DFT results

* Sc2In3AlN6 (Fmmm), Fmmm order with 67% unlike pairs: GGA-PBEsol (remark: doubtful: it includes the strain energy of another functional's geometry) ΔEf -0.73 eV atom⁻¹
* tin strontium titanium oxide (SnSrTi2O6) (P4/mmm, #123): LDA+U (remark: doubtful) mh* (harmonic average over directions) 0.777 m₀
* OI-hafnium(IV) oxide, +0.8% biaxial strain in the (100) plane: SevenNet-0 (machine-learned potential) E_strained − E_unstrained 1.210 meV/atom, mean in-plane stress σ∥ (positive = tensile) 2.116 GPa
* NbCl4 (niobium(IV) chloride) (C2/m, #12), at 1 GPa: HSE06@PBE calculated energy gap 1.84 eV
* Sc3In2N5 (C2/m), -2.25% uniaxial strain along [001]: GGA-PBE mean atomic volume 11.9 Å³ per atom
* GeC, sheet, +1.6% uniaxial strain along a shortest lattice vector: GGA-PBEsol E_strained − E_unstrained 4.856 meV/atom, 2D uniaxial stress σ (positive in tension) 2.248 N/m
* zirconium titanium oxide (Zr3TiO8) (Pmm2, #25): DFT-LDA mh* (harmonic average over directions) 1.582 m₀
* omeiite (OsAs2) (Pnnm, #58): DFT-LDA ρ 11.27 g/cm³, mean nearest-neighbour distance 2.434 Å, unit cell dimension a 5.408 Å, cell length b 6.172 Å, unit cell dimension c 3.001 Å, mean distance d_avg of the 6 nearest atoms from the Os site 2.461 Å; vs expt.: density 11.191 g/cm³ (loellingite), a = 5.412, b = 6.19, c = 3.013 Å (diffraction, on the paper's own axes)
* CrHf4NbN6 (P-3m1), +2.4% uniaxial strain along [0001], other dimensions held: GGA-PBEsol (remark: doubtful) E_strained − E_unstrained 7.809 meV/atom
* AlB3N4 (P3m1, #156), +2% biaxial strain in the (11-20) plane, other dimensions held: GGA-PBE calculated energy gap 3.47 eV
* Ga3P2As (I-4m2, #119): PET-OMAD-S (machine-learned potential) stiffness matrix element C44 56.13 GPa, Poisson's ratio νH in the Hill approximation 0.256, empirical-model Hv 6.437 GPa, longitudinal acoustic velocity (polycrystalline average) 5.332 km/s, S-wave velocity of the polycrystalline material 3.053 km/s, Debye temperature derived from elastic moduli 366.4 K
* magnesium cadmium zinc oxide (MgCdZn8O10) (P3m1, #156), +2% uniaxial strain along [1-100]: PBE0@PBE calculated minimum direct energy gap 2.476 eV